r2SCAN predicts that TaRuFeAl in F-43m has a theoretical widest gap near the Fermi level of 0.493 eV and a theoretical gap between filled and empty levels of 0.493 eV.

HSE06 gives Sr3GeO in Imma a theoretical widest gap near the Fermi level of 0.624 eV and a theoretical gap between filled and empty levels of 0.624 eV.

PBEsol gives Ca2 S4 Si1 in Ama2, No. 40 a theoretical widest gap near the Fermi level of 2.967 eV and a theoretical gap between filled and empty levels of 2.967 eV.

r2SCAN0 gives Fr2Se3 in Cc a theoretical widest gap near the Fermi level of 2.539 eV and a theoretical gap between filled and empty levels of 2.539 eV.

r2SCANh predicts that Cd2 O5 U1 in C2/c, No. 15 has a theoretical widest gap near the Fermi level of 3.235 eV and a theoretical gap between filled and empty levels of 3.235 eV.

r2SCAN+rVV10 predicts that β-InSe has a theoretical widest gap near the Fermi level of 0.852 eV and a theoretical gap between filled and empty levels of 0.852 eV. Experiment gives it a band gap of 1.34 eV (single crystal, 17 K, optical absorption edge).

LC-ωPBE predicts that Se_S in 3R beta-CuCNS in R3m, No. 160 (1/8 substitution) has a theoretical widest gap near the Fermi level of 8.310 eV and a theoretical gap between filled and empty levels of 8.310 eV. In the lab, undoped CuCNS (beta, hexagonal (rhombohedral), R3m) shows a band gap of 3.6 eV (powder, UV-visible absorption).

HSE06 predicts that a neutral Se vacancy (site 3 of 6) in Rb2ZnP2Se6 in P-1 (44-atom cell) has a theoretical widest gap near the Fermi level of 2.499 eV and a theoretical gap between filled and empty levels of 2.499 eV.

vdW-DF predicts that cinnabar-type HgSe has a theoretical widest gap near the Fermi level of 0.806 eV and a theoretical gap between filled and empty levels of 0.806 eV. In experiments on HgSe (F-43m), the band gap is 0.0 eV (zero-gap material).

r2SCAN+D3(BJ) gives beta-NaFeO2-type MgSiN2 a theoretical widest gap near the Fermi level of 4.779 eV and a theoretical gap between filled and empty levels of 4.779 eV. In experiments on MgSiN2 (Pna21), the band gap is 5.6 eV (wurtzite-type superstructure, orthorhombic, powder, X-ray absorption and emission spectroscopy).

HSEsol predicts that Ni_Mg in α-Mg3N2 (1/24 substitution) has a theoretical widest gap near the Fermi level of 2.336 eV, a theoretical gap between filled and empty levels of 2.336 eV, a net spin moment of the cell of 2 μB and a largest spin moment on one atom of 1.581 μB. Measurements on undoped Mg3N2 (Ia-3) find a band gap of 2.8 eV.

optB86b-vdW predicts that Ba_K in H6 K1 Ru1 Y1 in F-43m, No. 216 (1/8 substitution) (remark: doubtful: the moment doesn't fit the electron count, so bands are partly filled on this k-mesh) has a theoretical widest gap near the Fermi level of 2.124 eV and a theoretical gap between filled and empty levels of 0.000 eV.

AM05 gives MgGeN2 in I-42d a theoretical widest gap near the Fermi level of 2.643 eV and a theoretical gap between filled and empty levels of 2.643 eV. In experiments on MgGeN2 (Pna21), the band gap is 4.28 eV (film, optical transmittance).

HSE06 predicts that As substituting for Te (site 2 of 3) in Mg2Cd2SeTe3 in C2 (1 in 12) has a theoretical widest gap near the Fermi level of 1.089 eV, a theoretical gap between filled and empty levels of 0.648 eV, a net spin moment of the cell of 1 μB and a largest spin moment on one atom of 0.298 μB.

mTASK gives Sn substituting for S in galena (PbS) in Fm-3m (1 in 16) a theoretical widest gap near the Fermi level of 0.623 eV and a theoretical gap between filled and empty levels of 0.000 eV. Experiment gives undoped PbS (Fm-3m) a band gap of 0.4 eV (298 K).

HSE06 gives Co substituting for Ga in Rb3GaF6 in P-1 (1 in 4) (remark: doubtful: the cell isn't fully relaxed) a theoretical widest gap near the Fermi level of 4.282 eV, a theoretical gap between filled and empty levels of 4.282 eV, a net spin moment of the cell of 4 μB and a largest spin moment on one atom of 3.313 μB.

LDA gives Cd substituting for Cu (site 2 of 3) in ScCu2InO4 in C2/m (1 in 8) a theoretical widest gap near the Fermi level of 0.715 eV and a theoretical gap between filled and empty levels of 0.000 eV.

r2SCAN gives Au_Pb in Cl6 Cs1 In1 Pb1 in P312, No. 149 (1/6 substitution) a theoretical widest gap near the Fermi level of 1.964 eV and a theoretical gap between filled and empty levels of 0.897 eV.

MS0 gives Ge_Si (site 1 of 2) in S2 Si1 in C2, No. 5 (1/16 substitution) a theoretical widest gap near the Fermi level of 2.925 eV and a theoretical gap between filled and empty levels of 2.925 eV.

HSE06 gives Al_S× (site 3 of 3) in Al2 S3 in C2/m, No. 12 (60-atom supercell) a theoretical widest gap near the Fermi level of 0.930 eV, a theoretical gap between filled and empty levels of 0.930 eV, a net spin moment of the cell of 1 μB and a largest spin moment on one atom of 0.162 μB. Measurements on undoped Al2 S3 (α, P61) find a band gap of 4.1 eV (300 K).

HSE06 predicts that Ge5 Se1 Sn1 Te5 in P1, No. 1 has a theoretical widest gap near the Fermi level of 0.706 eV and a theoretical gap between filled and empty levels of 0.706 eV.

HSE06 gives BaSbGaS4 in P21/m a theoretical widest gap near the Fermi level of 2.902 eV and a theoretical gap between filled and empty levels of 2.902 eV.

PBEsol+D3 gives a neutral Te vacancy (site 1 of 2) in In3GaTe2Se2 in R3m (32-atom cell) a theoretical widest gap near the Fermi level of 0.287 eV and a theoretical gap between filled and empty levels of 0.287 eV.

LDA gives S_Te× (site 2 of 3) in Mo3 S2 Te6 W1 in Pmm2, No. 25 (24-atom supercell) a theoretical widest gap near the Fermi level of 0.396 eV and a theoretical gap between filled and empty levels of 0.396 eV.